Simulation summary

compound, symmetry, case, theory, remark, result, measured
Co₄Pt₃Mn₂, "C2/m, no. 12", -, HSE, -, calculated band gap 0.00 eV, -
ZnHgSb, P63mc, -, GGA-PBEsol, -, ΔH_f 0.15 eV/atom, -
Rb₃MnO₄, "I4̄2m, no. 121", -, PBEsol+U, -, net magnetic moment μ 0.25 μB/atom, -
Hf2PdN, Cmcm, +2% uniaxial strain along [100], HSE, -, DOS within ~0.2 eV of E_F 0.495 states/eV per atom; total energy per atom referenced to zero strain 4.241 meV per atom; uniaxial stress σ (positive in tension) 5.029 GPa, -
Sc2Bi2TeSe, P4mm, -, GGA-PBEsol, -, ΔH_f -0.83 eV/atom, -
hexagonal WC, P-6m2, -0.75% biaxial strain in the (11-20) plane, r²SCAN, -, mean atomic volume 10.3 Å3/atom, unstrained WC (P-6m2): volume = 10.32 Å³/atom (diffraction)
Co₂PtNi, "Pmma, no. 51", at 8 GPa, GGA-PBEsol, -, net magnetic moment μ 1.05 μB/atom, -
Y₂O₂Te, "I4/mmm, no. 139", +1% biaxial strain in the (110) plane, r²SCAN, doubtful, electron effective mass 1.67 m_e, -
Ba₂SeH₂, "I4/mmm, no. 139", -, vdW-DF3-opt2, doubtful, reciprocal of the direction-averaged inverse hole effective mass 2.030 m_e, -
TiAl₃Cu₁₂, "Fmm2, no. 42", +0.5% uniaxial strain along [100], r²SCAN, -, mean atomic volume 12.2 Å3/atom, -
MgCuMo₂O₈, "P2, no. 3", -, r²SCAN, -, density ρ 5.215 g/cm³; nearest-neighbor distance averaged over all atoms 1.854 Å; unit-cell edge length a 4.660 Å; b lattice parameter 5.746 Å; c 4.850 Å; conventional unit cell angle β 90.98 °, -
YLuO₃, "Pnma, no. 62", -, PBE0, -, calculated band gap 6.82 eV, -
ordered Zr₀.₅Ti₁.₅Ge, "Fmm2, no. 42", "+2.4% uniaxial strain along [100], other dimensions held", r²SCAN, -, nearest-neighbor distance averaged over all atoms 2.692 Å; shortest bond length from Ge to its first coordination sphere 2.645 Å; longest Ge bond length in the first coordination shell 2.775 Å, -
CaAsO3, R-3, -, r²SCAN, -, ΔH_f -2.08 eV/atom, -
CuCoSnS₄, "Imma, no. 74", -, r²SCAN, doubtful, electron effective mass 0.65 m_e, -
K3NaAg2SbBi, Imm2, -, LDA, doubtful: it includes the strain energy of another functional's geometry, ΔH_f -0.30 eV/atom, -
Li₂BeSnSe₄, "I4̄, no. 82", at 0.5 GPa, GLLB-SC, -, reciprocal of the direction-averaged inverse hole effective mass 0.639 m_e, -
β-Ge₃N₄, -, -, r²SCAN, -, electron effective mass 0.25 m_e, -
Ge5CdSe4Te2, Pmm2, -, r²SCAN, -, ΔH_f 0.04 eV/atom, -
Ti₄CoNi₃Ge₄, "I4̄2m, no. 121", -, PET-OMat-S (machine-learned potential), -, C44 64.06 GPa; isotropic Poisson ratio (VRH) 0.294; isotropic aggregate V_P 5.823 km s⁻¹; polycrystalline transverse sound velocity 3.144 km s⁻¹; Debye characteristic temperature from elastic data 431.8 K, -
Hg2Cd3Te5, R3m, -1% biaxial strain in the (11-20) plane, HSE, -, mean atomic volume 34.9 Å3/atom, -
Hf6GeSi, Pm-3, -, GGA-PBEsol, -, isotropic Poisson ratio (VRH) 0.313; isotropic aggregate V_P 3.929 km s⁻¹; polycrystalline transverse sound velocity 2.049 km s⁻¹; Debye characteristic temperature from elastic data 255.3 K, -
HfSe₂, "R3̄m, no. 166", -, sX-LDA, -, calculated band gap 0.64 eV, "HfSe2 (phase not stated): band gap = 1.13 eV (indirect, bulk)"
FeCoC, "P2/m, no. 10", spins parallel, GGA-PBEsol, -, unit-cell edge length a 4.299 Å; b lattice parameter 2.827 Å; c 4.396 Å; density ρ 7.882 g/cm³; nearest-neighbor distance averaged over all atoms 1.884 Å, -